Calculated properties

Task: estimate the r2SCAN+D4+SOC result for La3LuS4TeSe in P1, triclinic.
Answer: cell volume per atom 32.4 Å³/atom

Task: estimate the r2SCAN+D3(BJ)-ATM result for delta-yttrium dihydride in Fm-3m, cubic.
Answer: cell volume per atom 11.6 Å³/atom
As measured, YH2 (Fm-3m) has a volume of 11.71 Å³/atom (diffraction).

Task: estimate the r²SCAN result for ScAu5 in F-43m, cubic.
Answer: cell volume per atom 18.8 Å³/atom

Task: estimate the SevenNet-0+D3(BJ) (machine-learned potential) result for CdAl2SnO6 in P-3m1, trigonal.
Answer: cell volume per atom 11.7 Å³/atom

Task: estimate the EAM (force field) result for TaWMo3 in I4mm, tetragonal.
Answer: cell volume per atom 16.1 Å³/atom

Q: What does HSE12 give for Ba3Sr3P3ICl2 in Cm?
A: The cell volume per atom is 34.6 Å³/atom.

Task: estimate the rigid-ion Morse (force field) result for BaSr2Zn3O6 in C2, monoclinic (under 1.5 GPa).
Answer: cell volume per atom 15.6 Å³/atom

Q: What does PBEsol give for TiPtSi in F-43m, cubic (under 6 GPa)?
A: The cell volume per atom is 16.1 Å³/atom.

Q: What does SevenNet-l3i5 (machine-learned potential) give for Ca3SeC3 in P-6m2, hexagonal (under uniaxial strain of -1.5% in the [0001] direction)?
A: The cell volume per atom is 19.0 Å³/atom.

Q: What does r²SCAN give for barium trisulfide in Aea2, orthorhombic?
A: The cell volume per atom is 28.6 Å³/atom.
Measurements on BaS3 (P21212) find a volume of 24.16 Å³/atom (diffraction).

Task: estimate the r²SCAN result for Mn2SnSe4 in P2/m, monoclinic.
Answer: cell volume per atom 23.1 Å³/atom

Task: estimate the r2SCAN+rVV10 result for LaCdSi in Cmcm, orthorhombic.
Answer: cell volume per atom 24.8 Å³/atom

Task: estimate the r²SCAN result for Cu3In2 in P-3m1, trigonal.
Answer: cell volume per atom 16.6 Å³/atom

Task: estimate the HSE06+D3 result for ScInS3 in P21/m, monoclinic (under uniaxial strain of +0.75% in the [010] direction).
Answer: cell volume per atom 24.8 Å³/atom

Task: estimate the PBEsol result for cubic BaNbO3.
Answer: cell volume per atom 13.6 Å³/atom
In the lab, BaNbO3 (Pm-3m) shows a volume of 13.18 Å³/atom (diffraction).

Task: estimate the r²SCAN result for TaAu5 in C2/m, monoclinic (+3% biaxial strain parallel to (001)).
Answer: cell volume per atom 17.9 Å³/atom